First-principles data

With HSE06+D3, we obtain for CuF (space group #216) a calculated smallest direct band-gap energy E<sub>g</sub>,dir of 0.42 eV.

Calculations on K3Cu3Th2S7 (space group Cmcm) with PBEsol yield a calculated smallest direct band-gap energy E<sub>g</sub>,dir of 1.28 eV. Experiment gives it an optical gap of 2.49 eV (at an unstated temperature, by optical spectroscopy).

Calculations on BaGd<sub>2</sub>ZnO<sub>5</sub> (space group #62) with r2SCAN+D3 yield a calculated smallest direct band-gap energy E<sub>g</sub>,dir of 3.48 eV.

With r2SCANh, we obtain for K2SO4 (space group Pnma) a calculated smallest direct band-gap energy E<sub>g</sub>,dir of 7.22 eV.